Compound, Symmetry, Case, Functional, Remark, Maximum zone-center phonon frequency (no LO-TO splitting) [cm^-1], observed
BaNb2O6, Pbam, -, DFT-PBEsol, without LO-TO splitting, 820, -
CsScCdBr6, P312, -, PET-MAD-S 1.6 (machine-learned potential), without LO-TO splitting, 255, -
MnIrCoGe, F-43m, at a pressure of 9 GPa, PET-OMat-S (machine-learned potential), without LO-TO splitting, 259, -
VAg2, Cmcm, -, DFT-PBEsol, not the ground state; without LO-TO splitting, 210, -
HfSiO4, I41/amd, at 10 GPa, DFT-PBEsol, without LO-TO splitting, 1072, HfSiO4 (I41/amd) at ambient pressure: highest zone-centre phonon 1018 cm⁻¹ (Raman spectroscopy)
Mg2STe, R3m, (0001)-plane biaxial strain: +1.5%, DFT-r2SCAN, without LO-TO splitting, 345, -
MgZr3N, Pmmm, -3.6% uniaxial strain along [100], DFT-r2SCAN, without LO-TO splitting, 599, -
D019 WCo3, P6_3/mmc, (10-10)-plane biaxial strain: -3%, CHGNet 0.3.0 (machine-learned potential), without LO-TO splitting, 245, -